Computed values

## RaSrHf2O6 (space group #51)
r2SCAN results
formation energy per atom: -3.59 eV atom⁻¹

## SrFe3O5 (space group #63)
r2SCAN+U results
atomic volume: 11.3 Å³/atom

## TiAuAl (space group #216)
r2SCAN results
volumetric mass density: 8.09 g/cm3
decomposition energy (negative if stable): 44 meV/atom
cohesive energy per atom: 4.40 eV atom⁻¹

## ZnIr2Te4 (space group #227)
r2SCAN results
formation energy per atom: -0.36 eV atom⁻¹

## SrNb3O6 (space group #155)
PBEsol results
formation energy per atom: -2.75 eV atom⁻¹

## LaLuF6 (space group P21/m)
r2SCAN results
volumetric mass density: 6.89 g/cm3
cohesive energy per atom: 6.12 eV atom⁻¹

## SrPtBi (space group Pnma)
PBE results
formation energy per atom: -0.77 eV atom⁻¹

## MnFe (space group #123)
PBE results
formation energy per atom: 0.01 eV atom⁻¹

## Rb5Br7 (space group P2/m)
r2SCAN results
volumetric mass density: 3.24 g/cm3
decomposition energy (negative if stable): 12 meV/atom
cohesive energy per atom: 2.76 eV atom⁻¹

## LuMgPd (space group P-62m)
r2SCAN results
volumetric mass density: 8.23 g/cm3
decomposition energy (negative if stable): -11 meV/atom
cohesive energy per atom: 4.05 eV atom⁻¹
DOS at the Fermi level: 0.66 per eV per atom

## LaRhTe (space group #216)
HSE06 results
calculated Eg: 1.25 eV

## Li3CrH2O2 (space group I4/mmm), double counting: following, kelvin: 600
PBEsol+DMFT at 600 K results
magnetic-ion character at the poorer band edge in DMFT, set to 0 if gapless or if a wide band determines the gap: 77 %

## CoMn2TeO6 (space group #146)
r2SCAN+U results
maximum local moment m_max: 4.18 μ_B
spontaneous magnetization: 0.31 T
min(E_non-FM) − EFM: -27 meV per magnetic atom

## Sc3Pd3GeAs2 (space group P-62m)
r2SCAN results
K0: 131 GPa

## RbHgCl3 (space group #127)
HSE06 results
calculated smallest direct band-gap energy Eg,dir: 1.18 eV

## Ni4SnAsP2 (space group #31)
r2SCAN results
calculated Eg: 0.00 eV

## Ti7Ni16Si6 (space group #225), compare: mixture
LDA against the same mixture results
formation energy with respect to competing phases (LDA): 42 meV/atom

## SbAsS3 (space group P21/c)
r2SCAN with spin-orbit coupling results
VB-edge spin splitting Δv from r2SCAN: 0.000 meV
Rashba parameter at the VBM (r2SCAN): 0.00 eV Å
r²SCAN spin-splitting energy ΔE at the CBM: 0.000 meV
Rashba coupling strength αR at the bottom of the conduction band in r2SCAN: 0.00 eV Å
valley splitting at the valence band maximum (r2SCAN): 0.000 meV

## B5SeS4 (space group #12)
DD-r2SCANH with spin-orbit coupling results
calculated Eg: 3.64 eV

## FeB (space group Cmcm)
LDA results
maximum local moment m_max: 0.51 μ_B
spontaneous magnetization: 0.00 T
abs((N_↑ − N_↓)/(N_↑ + N_↓)) at EF: 0.0 %
experimental value: FeB (FeB type, Pnma): saturation moment per atom = 0.56 μB (bulk magnetic measurements); FeB (Pnma): ordered moment = 1.1 μB (for Fe, 4 K, magnetisation)

## FeClF2 (space group Cc)
r2SCAN+U results
formation energy per atom: -2.04 eV atom⁻¹

## PdPtS2 (space group #47)
r2SCAN results
net spin moment: 0.00 μB per atom

## Li2AuGe (space group #216)
PBE results
net spin moment: 0.00 μB per atom

## Ac2O2S (space group #164)
r2SCAN results
atomic volume: 22.1 Å³/atom

## vaterite lutetium orthoborate (space group #15)
r2SCAN results
volumetric mass density: 7.44 g/cm3
decomposition energy (negative if stable): -42 meV/atom
cohesive energy per atom: 7.14 eV atom⁻¹
experimental value: LuBO3 (phase not stated): density = 6.9 g/cm³

## TiBeB (space group P-6m2)
r2SCAN results
net spin moment: 0.00 μB per atom

## LiCuS (space group Cmcm)
r2SCAN results
atomic volume: 20.0 Å³/atom

## Ti4MoCu (space group #123)
r2SCAN results
atomic volume: 15.7 Å³/atom

## TaOs2B (space group #62)
PBE results
net spin moment: 0.00 μB per atom

## Li2YAlO4 (space group #121)
r2SCAN results
formation energy per atom: -3.01 eV atom⁻¹

## Ti3TaC2N2 (space group #166)
PBE results
formation energy per atom: -1.23 eV atom⁻¹

## AlCrO2 (space group #13)
PBE results
net spin moment: 0.00 μB per atom